First-principles data

When the WCoPt₂(100) surface (I4/mmm, #139) (5.7 Å film) is calculated with HSE, the calculated band gap E_g is 0.00 eV.
We ran SOGGA on the (110) surface of PrCrO4 (I41/amd) (7.7 Å film) and found that its calculated band gap E_g is 0.00 eV.
We ran DSH on NaP₃O₈ (C2/m, #12) and found that its calculated band gap E_g is 9.38 eV.
When a sheet of Ge4SSe2Te (Pm) (3 layers) is calculated with r2SCAN+rVV10, the calculated band gap E_g is 1.07 eV.
We ran HSE on ordered In₀.₂₅Ga₀.₇₅As₀.₂₅P₀.₂₅Sb₀.₅ (I2₁2₁2₁, #24) and found that its calculated band gap E_g is 0.63 eV.
We ran r²SCAN on Sr4Mg2BiP3 (Cm) and found that its calculated band gap E_g is 0.97 eV.
When the KYO₂(11-20) surface (P6₃/mmc, #194) (6.9 Å film) is calculated with N12-SX, the calculated band gap E_g is 2.86 eV.
When a sheet of MgMn₂Cl₆ (C2/m, #12) (2 layers) is calculated with HSE (remark: not the ground state), the calculated band gap E_g is 4.75 eV.
When the (101) surface of Ti5Ru4Zn (P4/mmm) (9.0 Å film) is calculated with HSE, the calculated band gap E_g is 0.00 eV.
When Zn5S3Se2 (C2) is calculated with WC, the calculated band gap E_g is 1.70 eV.
When the Zr₆GeSb₂(10-10) surface (P-62m, #189) (19.5 Å film) is calculated with r²SCAN, the calculated band gap E_g is 0.00 eV.
When the (010) surface of InGaPAs (Pmm2) (10.2 Å film) is calculated with optPBE-vdW, the calculated band gap E_g is 0.73 eV.
We ran r²SCAN on the Cu₂SiSe₃(100) surface (Imm2, #44) (11.7 Å film) and found that its calculated band gap E_g is 0.46 eV.
We ran HSE on SnSi₃C (Imm2, #44) and found that its calculated band gap E_g is 0.00 eV.
When a (100) film of CdCoOS (about 11 Å thick (on the ordered crystal's own axes), with Pb for the outermost Cd) is calculated with HSE (remark: doubtful: the cells may differ in a second way, such as a distortion that only some of them made, so their differences needn't come from the stated change), the calculated band gap E_g is 1.04 eV.
We ran HSE on the (001) surface of scheelite-type BaMoO4 (I41/a) (9.5 Å film) and found that its calculated band gap E_g is 5.63 eV. In the lab, BaMoO4 (I41/a) shows an optical gap of 4.43 eV (at an unstated temperature, by optical absorption, on a single crystal).